r2SCAN+rVV10 predicts that the (010) C6O2N4F6 surface (#14) has a surface energy σ of 0.1 J/m².
r²SCAN gives Ta3Te4 (#176) a phonon-limited resistivity at 300 K along the most conductive direction (r2SCAN) of 95.20 μΩ-cm, a resistivity anisotropy ρ_max/ρ_min (r2SCAN) of 15.62, an electrical resistivity due to phonon scattering at 77 K, calculated with Ziman's formula and the r2SCAN functional of 54.56 μΩ-cm, a phonon-limited (1/ρ)(dρ/dT) at T = 300 K from r2SCAN of 0.343 % per K, an electron transport lifetime τtr at 300 K (Drude model, r2SCAN) of 4.9 fs and a plasma energy ħω_p (r2SCAN) of 1.98 eV.
r2SCAN+rVV10 gives Ag2HgSiS4 (I-42m) a calculated density of 5.39 g/cm³, an energy relative to competing phases of 11 meV/atom and a cohesive energy (E_coh) of 3.43 eV per atom.
r²SCAN predicts that Ni2Pt7 (P-31m) has an atomic volume of 15 Å3/atom.
r2SCAN+rVV10 predicts that 3C-SiC (#216) has a modulus of rigidity of 203 GPa and an E of 470 GPa. Experimentally, it has a shear modulus of 192 GPa (zinc blende (3C, beta), quoted earlier experiment) and a Young's modulus of 420 GPa (β).
HSE06 with independent particles, at long wavelengths predicts that Ag2HgSiTe4 (#82) (wavelength: 248) has a static refractive index (HSE06, independent-particle approximation) of 2.96 and a HSE06 independent-particle birefringence in the long-wavelength limit of 0.003.
r2SCAN+rVV10 gives Y2MoRu3 (#166) an atomic volume of 18 Å3/atom.
r²SCAN predicts that braunite (Mn7SiO12) has a bulk modulus B of 188 GPa.
r²SCAN gives Ba4Nb2O9 (P321) a modulus of rigidity of 34 GPa and an E of 90 GPa.
strained cells' stresses (r2SCAN+rVV10) predicts that chalcopyrite CuAlTe2 has a longitudinal elastic constant cl (input to AMSET) of 95 GPa.
r²SCAN gives Ta5B6 (Cmmm) a bulk modulus B of 306 GPa.
r²SCAN predicts that La6Al11NbO28 (#5) has a bulk modulus B of 142 GPa.
r2SCAN with independent particles and G0W0's gap predicts that CdAlSbS (Pca21) (gap: G0W0, wavelength: 589, thickness: 30) has a spread of the absorption onset energy E_onset between polarisations of 0.60 eV, an optical absorption coefficient α at 589 nm of 0.38 per μm, a theoretical maximum solar cell efficiency for a film 30 nm thick of 4.56 % and a high-frequency dielectric constant ε∞ in the independent-particle approximation of 7.32.
r²SCAN predicts that the (211) MnPt6Cu surface (#225) has a surface energy σ of 2.0 J/m².
r2SCAN, quasi-harmonic to first order gives delta-NiIn a r²SCAN orientation-averaged coefficient of linear thermal expansion at 300 K of 17.9 ppm/°C, a Grüneisen γ (300 K, r²SCAN) of 2.68 and a r2SCAN thermal pressure coefficient at 300 K of 7.15 MPa/K.
r²SCAN gives RbGe3As3 (#62) an atomic volume of 28 Å3/atom.
r2SCAN+D4 gives LaBiO2I2 (#99) a calculated density of 6.79 g/cm³ and an energy relative to competing phases of 21 meV/atom.
anisotropic Eliashberg theory in r2SCAN gives NiZnAl4 (#124) (spin-orbit: if heavy) a r2SCAN superconducting critical temperature from the anisotropic Eliashberg equations with any spin–orbit coupling (SOC) correction applied of 0.9 K.
perturbation theory (r2SCAN) predicts that Ag2CdGeTe4 (I-4) has an electronic dielectric constant supplied to AMSET of 11.7.
r²SCAN gives Mg2AsN3 (Cmc21) an a-axis lattice thermal conductivity at 300 K (r2SCAN, phonon BTE) of 39.84 W/m-K, a b-axis κl at T = 300 K obtained by solving the BTE with the r²SCAN functional of 42.80 W/m-K, a c-axis lattice thermal conductivity at 300 K from the Boltzmann transport equation with r2SCAN of 50.54 W/m-K, a mean free path above which phonons carry half of the heat at 300 K (Boltzmann transport, r²SCAN) of 140.7 nm, an isotopically pure average lattice thermal conductivity at 300 K (r2SCAN, BTE) of 45.67 W/m-K and a 4ph scattering rate Γ_4ph normalised by the total rate for heat-carrying modes at 300 K (BTE with r2SCAN force constants) of 2.5 %.
HSE06 predicts that CaPtTeO6 (P312) has a calculated energy gap of 4.1 eV.
r²SCAN gives Y3AsSe2 (#12) (spin-orbit: if heavy) a line resistivity at 8 nm linewidth and 300 K (square cross-section, r2SCAN with any spin-orbit coupling correction) of 41.8 μΩ-cm.
MPB, on r2SCAN with the gap of HSE06 gives Cu2GaAlSe2S2 (#5) a min. pitch of two adjacent waveguides operating at 1310 nm of 1309 nm.
r2SCAN+rVV10 gives Sc2SiTe4 (C2/m) a modulus of rigidity of 26 GPa and an E of 64 GPa.